DFT results

[DFT-HSE06] La3NbO7 (Cmcm), +2.4% uniaxial strain along [010]: a = 11.04 Å, cell parameter along the b axis = 7.754 Å, length of lattice vector c = 7.751 Å, volumetric mass density = 6.223 g/cm³, ⟨dNN⟩ = 2.160 Å, min. Nb–1NN distance = 1.986 Å; vs lab value: La3NbO7 (Cmcm): a = 11.176, b = 7.639, c = 7.761 Å (polycrystal, X-ray diffraction, on the paper's own axes)
[DFT-r2SCAN] rocksalt indium nitride: a = 4.655 Å, volumetric mass density = 8.482 g/cm³, ⟨dNN⟩ = 2.328 Å; vs lab value: InN (wurtzite, P63mc): density = 6.78 g/cm³
[rVV10] C24H16F4I2N2 (P-1), -1.2% uniaxial strain along [010]: a = 6.943 Å, cell parameter along the b axis = 9.027 Å, length of lattice vector c = 10.29 Å, volumetric mass density = 2.061 g/cm³, ⟨dNN⟩ = 1.244 Å, min. C–1NN distance = 1.088 Å; vs lab value: C24H16F4I2N2 (P-1): a = 6.899, b = 9.007, c = 10.535 Å (single crystal, 173 K, single-crystal X-ray diffraction, on the paper's own axes)
[DFT-PBEsol] intermetallic Mn3FeAl4 (P4/mmm), -1.5% uniaxial strain along [001]: a = 2.848 Å, length of lattice vector c = 12.01 Å, volumetric mass density = 5.602 g/cm³, ⟨dNN⟩ = 2.494 Å, min. Fe–1NN distance = 2.431 Å, distance from Fe to its farthest first-shell neighbor = 2.431 Å
[DFT-PBEsol] La2STeH2 (P-3m1): a = 4.099 Å, length of lattice vector c = 8.039 Å, volumetric mass density = 6.239 g/cm³, ⟨dNN⟩ = 2.608 Å
[DFT-r2SCAN] CdHg3Zn3Te7 (cadmium mercury zinc telluride) (R3m): a = 4.502 Å, length of lattice vector c = 77.63 Å, volumetric mass density = 6.594 g/cm³, ⟨dNN⟩ = 2.728 Å
[DFT-HSE06] CaSn2S3 (calcium tin sulfide) (I4/mmm): a = 4.089 Å, length of lattice vector c = 17.43 Å, volumetric mass density = 4.260 g/cm³, ⟨dNN⟩ = 2.847 Å
[DFT-PBEsol] KZnCoH6 (potassium zinc cobalt hydride) (P312), at 10 GPa: a = 4.282 Å, length of lattice vector c = 4.897 Å, volumetric mass density = 3.619 g/cm³, ⟨dNN⟩ = 1.622 Å, min. K–1NN distance = 2.241 Å, distance from K to its farthest first-shell neighbor = 2.241 Å
[DFT-r2SCAN] Cu7S5SeTe (R3m), at 6 GPa: a = 3.570 Å, length of lattice vector c = 66.27 Å, volumetric mass density = 5.527 g/cm³, ⟨dNN⟩ = 2.216 Å, min. Te–1NN distance = 2.499 Å, distance from Te to its farthest first-shell neighbor = 2.516 Å
[DFT-PBEsol] intermetallic IrMn (P4/mmm): a = 2.660 Å, length of lattice vector c = 3.579 Å, volumetric mass density = 16.20 g/cm³, ⟨dNN⟩ = 2.596 Å, min. Mn–1NN distance = 2.596 Å, distance from Mn to its farthest first-shell neighbor = 2.660 Å; vs lab value: a = 2.726, c = 3.643 Å (diffraction)
[DFT-r2SCAN] RuIrNi4Al2C (P4/mmm), +2.4% uniaxial strain along [110]: a = 3.771 Å, length of lattice vector c = 14.82 Å, volumetric mass density = 9.366 g/cm³, ⟨dNN⟩ = 2.188 Å, min. Ir–1NN distance = 1.980 Å, distance from Ir to its farthest first-shell neighbor = 1.980 Å
[HSE06+D3] C6H6IP (P21/m), -0.8% uniaxial strain along [010]: a = 7.219 Å, cell parameter along the b axis = 6.974 Å, length of lattice vector c = 7.767 Å, volumetric mass density = 2.009 g/cm³, ⟨dNN⟩ = 1.247 Å, min. P–1NN distance = 1.717 Å
[DFT-r2SCAN] intermetallic MnCo3Ga2 (P-3m1), +2.4% uniaxial strain along [1-100]: a = 4.089 Å, length of lattice vector c = 9.869 Å, volumetric mass density = 8.782 g/cm³, ⟨dNN⟩ = 2.429 Å, min. Co–1NN distance = 2.401 Å, distance from Co to its farthest first-shell neighbor = 2.917 Å
[DFT-r2SCAN] TaWS5 (tantalum tungsten sulfide) (C2/c), at 1.5 GPa: a = 10.07 Å, cell parameter along the b axis = 7.370 Å, length of lattice vector c = 8.657 Å, volumetric mass density = 5.894 g/cm³, ⟨dNN⟩ = 2.324 Å, min. S–1NN distance = 2.307 Å
[DFT-HSE06] In2HfSiO7 (Cm): a = 6.580 Å, cell parameter along the b axis = 8.847 Å, length of lattice vector c = 5.217 Å, volumetric mass density = 6.114 g/cm³, ⟨dNN⟩ = 1.826 Å, ∠(a, c) of the conventional cell = 101.3 deg
[DFT-PBEsol] intermetallic Fe7Ni3 (C2/m), -1% uniaxial strain along [001]: a = 12.73 Å, cell parameter along the b axis = 3.476 Å, length of lattice vector c = 4.947 Å, volumetric mass density = 8.760 g/cm³, ⟨dNN⟩ = 2.445 Å, min. Ni–1NN distance = 2.444 Å